DFT results

At the DFT-r2SCAN level, Hf3NbZn8 (space group R3m) shows a plasma frequency of 2.37 eV, a rms Fermi velocity of 2.60 ×10⁵ m/s, a resistivity times mean free path of 25.8 ×10⁻¹⁶ Ω m², a lowest plasma frequency of 2.07 eV, a highest plasma frequency of 2.50 eV and a resistivity times mean free path along best axis of 22.8 ×10⁻¹⁶ Ω m².
According to DFT-r2SCAN, triclinic Ge₂As₂O₇ (space group P1̄, no. 2) has a mean electron mass of 1.60 m_e.
According to DFT-r2SCAN, monoclinic CaScFe₂Si₂C (space group Cm, no. 8) has a states at the Fermi level per eV per atom of its element (Ca 3d) of 0.17, a states at the Fermi level per eV per atom of its element (Sc 3d) of 0.49, a states at the Fermi level per eV per atom of its element (Fe 3d) of 0.57, a states at the Fermi level per eV per atom of its element (Si 3p) of 0.11 and a states at the Fermi level per eV per atom of its element (C 2p) of 0.13.
According to r2SCAN shifted to the HSE06 gap with spin–orbit coupling, rhombohedral K₄Ac₃BiO₈ (space group R3̄m, no. 166) has a refractive index at 589 nm (across c) of 2.09 and a refractive index at 589 nm (along c) of 1.95.
According to DFT-r2SCAN, YCu8Ag3 (space group R3m) has a field gradient Vzz (Y) of -0.93 ×10²¹ V/m² and a field gradient's asymmetry (Y) of 0.00.
At the r2SCAN+U level, monoclinic Zn₂CoPoO₆ (space group C2/c, no. 15) shows a field gradient Vzz (Zn) of -2.40 ×10²¹ V/m², a field gradient's asymmetry (Zn) of 0.64, a quadrupole coupling size (Zn) of 7.07 MHz, a highest NQR line (Zn) of 1.98 MHz, a field gradient Vzz (Co) of 9.60 ×10²¹ V/m² and a field gradient's asymmetry (Co) of 0.84.
According to DFT-r2SCAN, tetragonal LaSc₄ (space group I4/m, no. 87) has an elastic constant (C11) of 68.4 GPa, an elastic constant (C12) of 30.0 GPa, an elastic constant (C13) of 35.8 GPa, an elastic constant (C33) of 65.6 GPa, an elastic constant (C44) of 38.9 GPa and an elastic constant (C66) of 25.8 GPa.
At the r2SCAN+rVV10 level, monoclinic C₈H₄K₂O₄ (space group P2₁/c, no. 14) shows a gap slope with pressure of -32.7 meV/GPa, a calculated gap slope with log volume of 0.69 eV, a calculated least direct gap slope with log volume of 0.60 eV and a hydrostatic bulk modulus of 21.2 GPa.
At the DFT-r2SCAN level, the Mössbauer hyperfine parameters of 99Ru in hexagonal ScRuGa (space group P6̄2m, no. 189) shows an isomer shift against Ru metal (Ru) of -0.33 mm/s, a quadrupole coupling (Ru) of 0.36 mm/s, a field gradient Vzz (Ru) of 4.61 ×10²¹ V/m² and a field gradient's asymmetry (Ru) of 0.20.
At the DFT-r2SCAN level, Ni3Sn-type Sc₃In shows a net moment of 0.47 μB/atom. Experiment gives it a net moment of 0.0338 μB/atom (extrapolated to 0 K, by magnetisation measurements).
According to DFT-r2SCAN, orthorhombic CaPdGa₂Si (space group Cmcm, no. 63) has a shear modulus of 35.0 GPa, a Young's modulus of 92.6 GPa, a Poisson ratio of 0.32, a density of 5.65 g/cm³, a hydrostatic bulk modulus of 86.9 GPa and a universal anisotropy index of 0.98.
According to DFT-r2SCAN, chalcopyrite CuAlS₂ has a mean Bader charge (Cu) of 0.53 e, a mean Bader charge (Al) of 2.34 e and a mean Bader charge (S) of -1.43 e.